First-principles data

Crystal; Symmetry; Theory; V/N [A^3/atom]; experiment
NaAgF2 (sodium silver fluoride); C2/m; SevenNet-l3i5 (machine-learned potential); 16.2; -
HfZr3Ti2S4Se8; P1; r2SCAN+D3(BJ); 23.4; -
Y3Sc3RhSi2 (yttrium scandium rhodium silicide); P-62m; r2SCAN; 22.6; -
LaYRuPd intermetallic; F-43m; MACE-MPA-0 (machine-learned potential); 22.1; -
HfTi2N3 (hafnium titanium nitride); C2/m; PBEsol; 10.1; -
MgZnO2; I41/amd; rigid-ion Morse (force field); 9.3; -
AgF (silver fluoride); P6_3/mmc; PBEsol; 13.6; AgF (Fm-3m): volume = 14.89 Å³/atom (diffraction)
MgPb3S4 (magnesium lead sulfide); R-3m; r2SCAN; 24.4; -
Rb2K2Cd2SnSi; Amm2; PET-OMat-S (machine-learned potential); 38.8; -
Y2Ir2O7 (yttrium iridium oxide); Fd-3m; PBEsol; 11.7; -
KTcCl6 (potassium technetium chloride); R-3m; PBEsol; 25.1; -
TaW4Mo intermetallic; P-3m1; EAM (force field); 16.2; -
Au3Ag8 intermetallic; C2/m; PBEsol; 16.7; -
Hf2VSnS8 (hafnium vanadium tin sulfide); P2/m; rVV10; 22.0; -
FeSbO4; Cmmm; HSE06; 11.1; -
ZrTiPd6 intermetallic; P6_3/mmc; SevenNet-l3i5 (machine-learned potential); 15.9; -
Sc8Se5S; Immm; PBEsol; 20.9; -
CrPd3 intermetallic; Pm-3m; PBEsol; 14.1; -
ZrVSb (zirconium vanadium antimonide); I4/mmm; r2SCAN+D3(BJ)-ATM; 19.3; -
KNaMoO2F4; P4/nmm; PBEsol; 16.6; -
Hf4TiN5 (hafnium titanium nitride); I4/m; PET-OMAD-S (machine-learned potential); 11.0; -
AgInSO; P2/m; GAM; 19.1; -
TaMo3SeS5Te2; Cm; r2SCAN+D3(BJ); 20.4; -
Sr4O3F2; C2/m; r2SCAN; 19.0; -
VW3CN3; P3m1; r2SCAN; 9.9; -
MgNbCo2; P4/mmm; SevenNet-l3i5 (machine-learned potential); 14.5; -
thortveitite-type Sc2Ge2O7; -; r2SCAN; 12.5; -
ZrGe2O6; P-31m; rigid-ion Morse (force field); 10.4; -
PdAlPb intermetallic; F-43m; EAM (force field); 23.5; -
CsUO3Cl; P2_1/m; PBEsol; 22.4; volume = 22.59 Å³/atom (296 K, diffraction)
Hf2CN; P4/nmm; MACE-MPA-0 (machine-learned potential); 12.1; -
InSeF; C2/m; r2SCAN+D3(BJ); 21.2; -